Simulation summary

HSE06 run on AgLi2F3 (space group P-3m1, trigonal), at 1.5 GPa finished: calculated minimum direct band gap = 4.327 eV, directionally averaged hole effective mass (harmonic mean) = 2.693 mₑ, median photon energy of the optical transitions = 13.50 eV
GW (G0W0@PBE) run on carbon diselenide (space group Pa-3, cubic) finished: calculated minimum direct band gap = 4.375 eV
HSE06 run on YNaSn2S4 (space group P2/m) finished: calculated minimum direct band gap = 1.351 eV
HSE06 run on Y2STeH2 (space group P-3m1), on the lattice of La2STeH2 finished: calculated minimum direct band gap = 2.403 eV
HSE12 run on HfTi4S10 (space group P-3m1) finished: calculated minimum direct band gap = 1.504 eV
M05-2X run on Ba2ZrTiN4 (space group P4mm) finished: calculated minimum direct band gap = 4.907 eV
HSE06 run on rhombohedral LaAlO3 (space group R-3c) finished: calculated minimum direct band gap = 5.586 eV [experiment: band gap 5.6 eV (single crystal, optical measurement)]
r²SCANh run on CdKRbO2 (space group I4mm, tetragonal), -3% biaxial strain in the (001) plane finished: calculated minimum direct band gap = 2.753 eV, median photon energy of the optical transitions = 7.091 eV